Simulation summary

[PBE] YSc2In2N5 (R3m), +3% biaxial strain in the (0001) plane: harmonic mean of the directional hole effective masses = 0.617 m_0, strain energy per atom = 26.01 meV atom⁻¹, average in-plane stress (σxx + σyy)/2 (tensile > 0) = 10.54 GPa
[MACE-MPA-0 (machine-learned potential)] Y3Sc2GaN6 (P3m1), (11-20) plane strained biaxially by +1.6%: strain energy per atom = 6.831 meV atom⁻¹, average in-plane stress (σxx + σyy)/2 (tensile > 0) = 4.309 GPa
[PW91] SnGe2SiO8 (Imm2), +1.5% biaxial strain in the (100) plane: calculated Eg = 1.3 eV
[PBE] GaAlN2 (P3m1), +4.5% biaxial strain in the (0001) plane, other dimensions held: conduction-band effective mass = 0.21 m_0
[PET-OMAD-S+D3(BJ) (machine-learned potential)] CdI2-type NiO2, (0001) plane strained biaxially by +1.5%: volume = 10 Å3/atom
[PET-OMat-S (machine-learned potential)] MoP (P63/mmc): volume = 15 Å3/atom [experiment: MoP (P-6m2): volume 14.35 Å³/atom (diffraction)]
[PBE] ScInN2 (R-3m), -1.5% strain applied along the [0001] axis: softest optical mode frequency at q = 0 (negative if unstable) = 130.5 cm-1, average electronic part of the relative permittivity = 9.203, static refractive index n(0) averaged over directions = 3.034, extraordinary minus ordinary refractive index = -0.106
[rev-vdW-DF2] ZnC2S4 (P21/c), -1.5% strain applied along the [001] axis: volume = 18 Å3/atom
[HSE06] cubic AlP: calculated smallest valence-to-conduction band gap at the same k-point = 4.048 eV [experiment: smallest direct gap 3.62 eV (zincblende, 298 K)]
[PBEsol] Cs2BiAsO4 (C2): volume = 23 Å3/atom
[PBE] TaNb2CN2 (P-6m2): ΔHf = -0.9 eV per atom
[PBE+D3(BJ)] WMoS4 (Pm): softest optical mode frequency at q = 0 (negative if unstable) = 148.8 cm-1, average electronic part of the relative permittivity = 12.39, static refractive index n(0) averaged over directions = 3.521
[rSCAN] CsCl-type CoSi (Pm-3m): volume = 11 Å3/atom
[PET-OMat-S (machine-learned potential)] Pt4S3Se5 (P3m1), 38% unlike-species pairs, P3m1 ordering (remark: doubtful: it includes the strain energy of another functional's geometry): ΔHf = -0.4 eV per atom
[PBEsol] hexagonal GeO2: E − E(Pbcn) = 74.18 meV atom⁻¹
[SevenNet-l3i5 (machine-learned potential)] ScLaO3 (R32): volume = 15 Å3/atom [experiment: ScLaO3 (Pnma): volume 13.31 Å³/atom (diffraction)]